monoclinic HfO2 [P21/c], -1.2% uniaxial strain along [100] / PBEsol (remark: without LO-TO splitting) / highest phonon wavenumber at q = 0 (without LO–TO splitting): 772 1/cm; vs measured: unstrained HfO2 (P21/c): highest zone-centre phonon = 773 cm⁻¹ (Raman scattering)
WN [P63mc] / PBEsol (remark: without LO-TO splitting) / highest phonon wavenumber at q = 0 (without LO–TO splitting): 644 1/cm
YGa3Al2N6 [P-4m2] / PET-OMAD-S (machine-learned potential) (remark: without LO-TO splitting) / highest phonon wavenumber at q = 0 (without LO–TO splitting): 743 1/cm
LaPtSb [F-43m] / PET-OMat-S (machine-learned potential) (remark: without LO-TO splitting) / highest phonon wavenumber at q = 0 (without LO–TO splitting): 146 1/cm
WIrCuAl3 [P2/m] / PBEsol (remark: without LO-TO splitting) / highest phonon wavenumber at q = 0 (without LO–TO splitting): 380 1/cm
VPd2Ag [P4/mmm] / HISS (remark: without LO-TO splitting) / highest phonon wavenumber at q = 0 (without LO–TO splitting): 283 1/cm
ordered Sr0.8Ba0.2S [I4/mmm] / PET-MAD-S 1.6 (machine-learned potential) (remark: without LO-TO splitting) / highest phonon wavenumber at q = 0 (without LO–TO splitting): 277 1/cm
BaLaAu2Sn2 [P-3m1] / MACE-MPA-0 (machine-learned potential) (remark: without LO-TO splitting) / highest phonon wavenumber at q = 0 (without LO–TO splitting): 138 1/cm
GaMoO4F [P4/nmm], at 4 GPa / r2SCAN (remark: without LO-TO splitting) / highest phonon wavenumber at q = 0 (without LO–TO splitting): 1018 1/cm
Zn6S5Te [Cm], +1% uniaxial strain parallel to [010] / PBEsol (remark: without LO-TO splitting) / highest phonon wavenumber at q = 0 (without LO–TO splitting): 334 1/cm
Co6Zn3Si2Ge [Cmmm], +1% (001) biaxial strain / PBEsol (remark: without LO-TO splitting) / highest phonon wavenumber at q = 0 (without LO–TO splitting): 376 1/cm
BaSr3SbBr5 [Imm2], -2.4% (010) biaxial strain / r2SCAN (remark: without LO-TO splitting) / highest phonon wavenumber at q = 0 (without LO–TO splitting): 166 1/cm
Ti3Si [Pm-3n], keeping the V3Si lattice / PET-OMat-S (machine-learned potential) (remark: without LO-TO splitting) / highest phonon wavenumber at q = 0 (without LO–TO splitting): 391 1/cm
hcp Ag [P63/mmc], +2% biaxial strain in the (11-20) plane / PET-OMat-S (machine-learned potential) (remark: without LO-TO splitting) / highest phonon wavenumber at q = 0 (without LO–TO splitting): 143 1/cm
Cu2ScAlS3Se [P1] / r2SCAN (remark: without LO-TO splitting) / highest phonon wavenumber at q = 0 (without LO–TO splitting): 432 1/cm
ScTaO4 [P2/c], on the lattice of ScBiO4 / r2SCAN (remark: without LO-TO splitting) / highest phonon wavenumber at q = 0 (without LO–TO splitting): 763 1/cm